Computed values

## monoclinic gallium aluminum phosphide Ga₃AlP₄ (space group Cm, monoclinic)
r²SCAN results
volume per atom: 20.3 Å³ per atom

## orthorhombic TiSi₂O₆ (space group C222, orthorhombic), P = 12 GPa
PET-OMat-S (machine-learned potential) results
volume per atom: 14.4 Å³ per atom

## monoclinic Rb₂GeSe₃ (space group C2/m, monoclinic), -2.4% axial strain in the [001] direction
CHGNet 0.3.0 (machine-learned potential) results
volume per atom: 36.4 Å³ per atom
measured: unstrained Rb2GeSe3 (C2/m): volume 33.99 Å³/atom (diffraction)

## trigonal Ge₂Ga₂S₅ (space group P-3m1, trigonal)
LDA results
volume per atom: 18.2 Å³ per atom

## tetragonal potassium lanthanum tin oxide KLaSn₂O₆ (space group P4/mmm, tetragonal)
GGA-PBEsol results
volume per atom: 13.4 Å³ per atom

## rhombohedral AuMnC₂O₆ (space group R-3, rhombohedral)
LDA results
volume per atom: 10.2 Å³ per atom

## rhombohedral IrRhCo₂ intermetallic (space group R-3m, rhombohedral)
GGA-PBEsol results
volume per atom: 12.3 Å³ per atom

## monoclinic titanium molybdenum carbide Ti₅MoC₆ (space group C2/m, monoclinic)
GGA-PBE results
volume per atom: 10.2 Å³ per atom

## TaMo3 (space group P4/mmm)
GGA-PBEsol results
volume per atom: 15.8 Å³ per atom

## rhombohedral barium scandium tin oxide BaSc₂SnO₆ (space group R32, rhombohedral)
GGA-PBEsol results
volume per atom: 13.3 Å³ per atom

## cubic scandium lead carbide Sc₃PbC (space group Pm-3m, cubic)
PW91 results
volume per atom: 19.0 Å³ per atom

## HgTiO3 (space group R-3c), +2% uniaxial strain along [1-100]
PET-MAD-S 1.6 (machine-learned potential) results
volume per atom: 11.5 Å³ per atom